First-principles data

1. PdErAsP (P4/nmm): r²SCAN volume 18.4 Å³ per atom
2. Fe3W intermetallic (Pm-3m): r²SCAN (remark: doubtful) volume 12.0 Å³ per atom
3. Ag3In intermetallic (Fmmm): PBEsol volume 17.7 Å³ per atom [expt.: Ag3In (Pm-3m): volume 17.79 Å³/atom (diffraction)]
4. ordered In0.5Ga0.5Se (Imm2): HSE06+D3 volume 27.6 Å³ per atom
5. BiSn2SbSe2S3 (Cm): PBEsol volume 26.3 Å³ per atom
6. Rb2LiCrBr6 (rubidium lithium chromium bromide) (P-3m1): HSE06 volume 31.5 Å³ per atom
7. CaLa2P (calcium lanthanum phosphide) (R-3m): PBEsol volume 35.2 Å³ per atom
8. CaMg5Se6 (calcium magnesium selenide) (P31m): r²SCAN volume 27.5 Å³ per atom
9. clinopyroxene cobalt metagermanate: PET-OMat-S (machine-learned potential) volume 11.4 Å³ per atom [expt.: volume 11.11 Å³/atom (diffraction)]
10. ZrMgK2SeS3 (Pm): PET-MAD-S 1.6 (machine-learned potential) volume 23.8 Å³ per atom
11. HfZr3Ti4As4 (hafnium zirconium titanium arsenide) (Amm2): r²SCAN volume 17.6 Å³ per atom
12. Sr2RhAuN (strontium rhodium gold nitride) (P4/mmm): HISS+SOC volume 21.9 Å³ per atom